Computed values

monoclinic TlIn5S6 [P21/m, No. 11] by HSE06 -> electron Fermi-surface complexity factor calculated with the HSE06 hybrid functional 2.1, smallest principal electron effective mass (HSE06) 0.27 m_e, HSE06 electron effective mass along the heaviest direction 1.21 m_e, minimum vertical separation between the two lowest conduction bands near the CBM (HSE06) 0.26 eV, assured HSE06 conduction-band complexity factor 2.1, assured electron DOS mass m_de calculated with the HSE06 hybrid functional 0.70 m_e
V2GeC MAX phase by r2SCAN -> mass per unit volume 6.60 g/cc, ΔE vs. competing phases -20 meV per atom, atomisation energy per atom 5.75 eV/atom, DOS at the Fermi level 0.62 per eV per atom; vs expt.: density 6.49 g/cm³ (theoretical density from lattice parameters)
orthorhombic Pt5ZnAl2 [Cmmm, No. 65], (110) facet by r2SCAN -> surface energy 1.92 J/m^2
monoclinic Zn3In2Te6 [C2, No. 5], temperature: 300 by r²SCAN+rVV10 -> maximum directional lattice thermal conductivity at 300 K from the Boltzmann transport equation with r2SCAN 4.00 W/mK, direction-averaged phonon thermal conductivity of the isotopically pure crystal at 300 K from the Boltzmann transport equation with r2SCAN 3.81 W/mK, fractional four-phonon contribution to the inverse lifetime of heat-carrying phonons at 300 K from Boltzmann transport theory at the r2SCAN level 10.9 %, Λ_50 at 300 K (phonon BTE, r2SCAN) 87.3 nm, BTE-calculated LTC along the a axis at 300 K using r2SCAN 3.90 W/mK, κ_L along b at 300 K (r2SCAN, phonon BTE) 3.58 W/mK
tetragonal Ga2AlP3 [I-4m2, No. 119] by r2SCAN -> incompressibility 89 GPa
BaO2 [Pa-3] by r2SCAN -> V/N 19.0 Å³ per atom; vs expt.: BaO2 (I4/mmm): volume 16.33 Å³/atom (diffraction)
orthorhombic BaIn2Te2S2 [Cccm, No. 66] by perturbation theory (r²SCAN) -> high-frequency dielectric constant used as input to AMSET 5.9
tetragonal BaPd4Ag8 [I4/mmm, No. 139] by r2SCAN -> computed E_gap 0.00 eV
vacancy-ordered double perovskite cesium hexachlorotitanate by r²SCAN+rVV10 -> V/N 29.0 Å³ per atom; vs expt.: volume 29.64 Å³/atom (diffraction)
monoclinic Tb3Co2Ge4 [C2/m, No. 12] by r2SCAN -> shear modulus G 60 GPa, Young's modulus 150 GPa
rhombohedral BaPb2Bi2 [R-3m, No. 166] by r2SCAN -> magnetization M 0.00 μB per atom
Mg2Al2S5 [P-3m1], temperature: 300 by Boltzmann equation in PET-MAD, on a structure that the potential relaxed and DFT didn't -> mean phonon thermal conductivity κ_ph at 300 K from the Peierls-Boltzmann equation with a learned interatomic potential 10.31 W/mK, MLIP-BTE lattice thermal conductivity κ_L in the best-conducting direction at 300 K 15.05 W/mK, lattice thermal conductivity along the least conductive direction at 300 K (BTE, machine-learned potential) 0.84 W/mK, MLIP-based Boltzmann-transport lattice thermal conductivity anisotropy (highest/lowest direction) at 300 K 17.89, mean phonon thermal conductivity κ_ph at 300 K for isotopically pure material (Boltzmann transport, machine-learned force field) 10.45 W/mK, average fractional linewidth Γ/ω at T = 300 K from the phonon BTE with an ML potential 1.28 %
monoclinic RbCu3Se2 [C2, No. 5] by HSE06 -> computed E_g (direct) 1.14 eV, mass per unit volume 5.65 g/cc
monoclinic Ce5N4F [C2/m, No. 12] by r2SCAN -> formation energy from the elements -1.95 eV/atom
α-aluminum fluoride [R-3c, No. 167] by Boltzmann equation in the hybrid HSE06 -> wave-like tunneling fraction of κ_L at 300 K from the Boltzmann transport equation with HSE06 3.78 %, ratio of largest to smallest principal lattice thermal conductivity at 300 K from the phonon Boltzmann equation at the HSE06 level 1.19, smallest eigenvalue of κ_lat (HSE06, phonon BTE, T = 300 K) 16.69 W/mK, mean relative phonon linewidth at 300 K (HSE06) 1.5 %, κ_l,avg (HSE06, T = 300 K) 17.72 W/mK; vs expt.: AlF3 (phase not stated): thermal conductivity 0.31 W/(m K) (cross-plane, 0.194-0.544 um film on sapphire)
cubic FeTiTe [F-43m, No. 216] by PBEsol -> mass per unit volume 7.85 g/cc, ΔE vs. competing phases -45 meV per atom
Cs2Pd3S4 [Fmmm], temperature: 300 by HSE06 -> κ_L,c (300 K, BTE, HSE06) 0.22 W/mK
trigonal TiNbAlC [P-3m1, No. 164] by r2SCAN -> V/N 14.2 Å³ per atom
orthorhombic AgC3N4H2 [Pna21, No. 33] by an optimally tuned hybrid (PBE-based, with a spin-orbit correction) -> computed E_g,dir − E_g,fund (OT hybrid functional) 0.19 eV
orthorhombic Bi2TiO5 [Cmc21, No. 36], (010) facet by r2SCAN -> surface energy 0.67 J/m^2
Y5GeS4 [I4/m] by phonons alone in r²SCAN, at 300 K -> r2SCAN electron mean free path at 300 K 7.3 nm
LaZn2 [Imma] by r2SCAN -> room-temperature resistivity 81.7 micro-ohm cm
Rh3Pb2S2 [R-3m] by r2SCAN -> formation energy from the elements -0.46 eV/atom
Sc6O5 [C2/m] by r²SCAN with the coupling to phonons -> Sommerfeld constant γ from r2SCAN 20.55 mJ/(mol K²)
hexagonal Cr3AlC2 [P63/mmc, No. 194] by r2SCAN -> V/N 10.9 Å³ per atom
monoclinic Li3Ni7P4 [C2/m, No. 12] by r2SCAN -> mass per unit volume 5.60 g/cc, ΔE vs. competing phases 26 meV per atom, atomisation energy per atom 4.22 eV/atom, DOS at the Fermi level 0.42 per eV per atom
Sn3S2Br2 [C2/m] by r²SCAN+rVV10 -> V/N 28.3 Å³ per atom
orthorhombic gallium antimonate [Cmmm, No. 65] by r2SCAN -> shear modulus G 110 GPa, Young's modulus 281 GPa
trigonal Rb3DyNb2O8 [P-3m1, No. 164] by r2SCAN -> formation energy from the elements -2.84 eV/atom
rhombohedral tellurium disulfide [R-3m, No. 166] by HSE06 -> computed E_g (direct) 0.89 eV
orthorhombic cadmium orthosilicate [Pnma, No. 62], (100) facet by r2SCAN -> surface energy 0.79 J/m^2
monoclinic Ge2SeS [P21/m, No. 11] by r²SCAN+rVV10 -> magnetization M 0.00 μB per atom